| Crystal | Space group | System | Functional | Remark | Result | experimental value |
|---|---|---|---|---|---|---|
| quartz-type GeO₂ | - | under biaxial strain of +2% in the (0001) plane | PBEsol | - | perpendicular strain ε⊥ along the (0001) normal -0.914 % | - |
| rocksalt CdTe | Fm3̄m, cubic | - | CHGNet 0.3.0 (machine-learned potential) | - | average volume per atom 28.9 Å³ per atom | CdTe (F-43m): volume 34.01 Å³/atom (diffraction) |
| orthorhombic NbTaSiGe | Pmm2, orthorhombic | at 6 GPa | LDA | - | average DOS within approximately ±0.2 eV of the Fermi level 0.368 states/eV per atom | - |
| trigonal Al₄Se₃S | P3m1, trigonal | - | HSE06 | - | calculated E_gap 1.85 eV | - |
| FeSe | - | sheet, -0.8% biaxial strain in its plane | PBEsol | doubtful | average DOS within approximately ±0.2 eV of the Fermi level 0.718 states/eV per atom; strain-induced change in total energy 1.440 meV atom⁻¹; mean in-plane 2D stress (positive = tensile) -0.706 N/m | - |
| orthorhombic SiGeO₄ | Cmmm, orthorhombic | - | HSE06@PBE | - | calculated minimum direct energy gap 5.044 eV | - |
| Ga4PAs2Sb | Pm | - | PBE | - | average volume per atom 24.4 Å³ per atom | - |
| trigonal AlIn₂N₃ | P3̄m1, trigonal | at 2 GPa | MACE-MPA-0 (machine-learned potential) | - | average volume per atom 11.3 Å³ per atom | - |